Simulation summary

rhombohedral C3Ga2Ti5 in No. 166 by r2SCAN (remark: doubtful: it includes the strain energy of another functional's geometry) => ΔH_f -0.93 eV atom⁻¹
orthorhombic Ag3SiTe4 in No. 31 by mBEEF => average DOS within approximately ±0.4 eV of the Fermi level 0.533 states/eV per atom
CoSnF6 in I4/m, spins alternating (110) planes by vdW-DF-cx => magnetic moment per atom 0.00 μB/atom
NbOBr3 in Aem2 by HSE06+D3 => m_e* 3.39 m₀
tetragonal Li3S4Sb in No. 139, external pressure of 6 GPa by r2SCAN => mean atomic volume 16.0 A^3/atom
hexagonal NpP in No. 194 by r2SCAN (remark: doubtful: it relaxed to a cell whose proportions differ from the given one's by over 8%) => bulk modulus B 74 GPa
Ag3In2 in Fddd by PBEsol => ΔH_f 0.02 eV atom⁻¹
cubic Co3Si in No. 221, spins antiparallel between neighbouring (111) planes by LDA => average DOS within approximately ±0.4 eV of the Fermi level 1.553 states/eV per atom, max. atomic spin moment m_s 0.000 μB
monoclinic Ca2N3Nb in No. 15 by HSE06 => calculated min. direct gap 3.497 eV
rhombohedral Mg2Pt9Sc in No. 166 by MACE-MPA-0 (machine-learned potential) => mean atomic volume 17.6 A^3/atom
orthorhombic Au3Cu in No. 59 by HSE06 => calculated E_gap 0.00 eV [experiment: Au3Cu (ordered L1_2, Pm-3m): band gap = 0 eV (metallic, no gap)]
wurtzite HgS in No. 186 by TM => ΔH_f -0.12 eV atom⁻¹ [experiment: HgS (phase not stated): formation enthalpy = -58.2 kJ/mol (298 K)]
CoPd3 in Cmmm by PBEsol+SOC => magnetic moment per atom 0.75 μB/atom [experiment: CoPd3 (alloy, Fm-3m): saturation moment per atom = 0.85 μB (magnetic induction)]
tetragonal BSb in No. 136, +1.2% [110]/[001] shear strain by SOGGA11-X => calculated min. direct gap 2.976 eV
tetragonal FeSc4 in No. 87 by r2SCAN => ΔH_f 0.02 eV atom⁻¹
TiCoNiAl in P4/nmm by PBEsol+SOC => average DOS within approximately ±0.4 eV of the Fermi level 0.805 states/eV per atom, total energy with respect to the F-43m-ordered phase 71.93 meV per atom
monoclinic La2LiO6Ru in No. 12, (001) biaxial strain, ε = -2.4% by HSE06 => distance from lanthanum to the furthest atom in its first coordination sphere 2.483 Å, perpendicular strain ε_⊥ along the (001) normal 1.702 %
monoclinic HgI2Pb2S2 in No. 12 by LDA => calculated E_gap 1.86 eV
cubic Cd3PbTe4 in No. 221 by PET-MAD-S 1.6 (machine-learned potential) => mean atomic volume 30.0 A^3/atom
monoclinic FeNi2Te4 in No. 12 by PBEsol+DMFT => calculated E_gap 0.00 eV
Ti3Ru4Ge4 in Immm by PET-OMAD-S (machine-learned potential) => isotropic shear modulus μ (Hill approximation) 64.43 GPa, polycrystalline Young's modulus (Hill) 173.1 GPa, Poisson's ratio (Hill) 0.343, polycrystalline P-wave velocity 5.691 km s⁻¹, polycrystalline transverse sound velocity 2.780 km s⁻¹, elastic-constant Debye temperature T_D 375.5 K
NbTa in Cmmm by mBEEF => mean atomic volume 17.4 A^3/atom
FeSn4 in P4/mcc by HSE03 => average DOS within approximately ±0.4 eV of the Fermi level 0.257 states/eV per atom, isotropic shear modulus μ (Hill approximation) 50.52 GPa, polycrystalline Young's modulus (Hill) 121.1 GPa, elastic stiffness coefficient c11 183.2 GPa, elastic stiffness coefficient c12 9.24 GPa, elastic stiffness coefficient c13 18.89 GPa
InTaO4 in Pnc2 by MACE-MPA-0 (machine-learned potential) => total energy with respect to the P2/c-ordered phase 34.56 meV per atom
tetragonal IrPd6Pt in No. 123 by SevenNet-l3i5 (machine-learned potential) => mean atomic volume 15.3 A^3/atom
tetragonal AlAs3Ga2 in No. 119, (001) biaxial strain, ε = +1.2% by r2SCAN => strain energy per atom 2.359 meV per atom, ⟨σ_∥⟩ (tension positive) 1.420 GPa
rhombohedral CuGdO2 in No. 166 by PBEsol+U+SOC => calculated E_gap 2.84 eV
Ni3In2Se2 in R-3m by r2SCAN => cell parameter a 5.422 Å, lattice parameter c 14.16 Å, volumetric mass density 7.788 g/cm3, mean nearest-neighbor separation 2.412 Å, shortest Ni–X distance (X in the first shell) 2.268 Å, distance from nickel to the furthest atom in its first coordination sphere 2.268 Å [experiment: a = 5.42, c = 14.214 Å (powder XRD)]
tetragonal MoNV2 in No. 129 by PET-OMat-S (machine-learned potential) => elastic stiffness coefficient c44 54.37 GPa, Poisson's ratio (Hill) 0.336, polycrystalline P-wave velocity 6.897 km s⁻¹, polycrystalline transverse sound velocity 3.432 km s⁻¹, elastic-constant Debye temperature T_D 504.6 K
monoclinic ordered VZrS2.5Se1.5 in No. 6 by rev-vdW-DF2 => ΔH_f -1.17 eV atom⁻¹
tetragonal Cd2La5Sn in No. 140, in the La5Zn2Sn lattice by r2SCAN => average DOS within approximately ±0.4 eV of the Fermi level 1.139 states/eV per atom
tetragonal FeInNV2 in No. 123 by PET-OMat-S (machine-learned potential) => softest optical mode frequency at q = 0 (negative if unstable) 142.2 cm^-1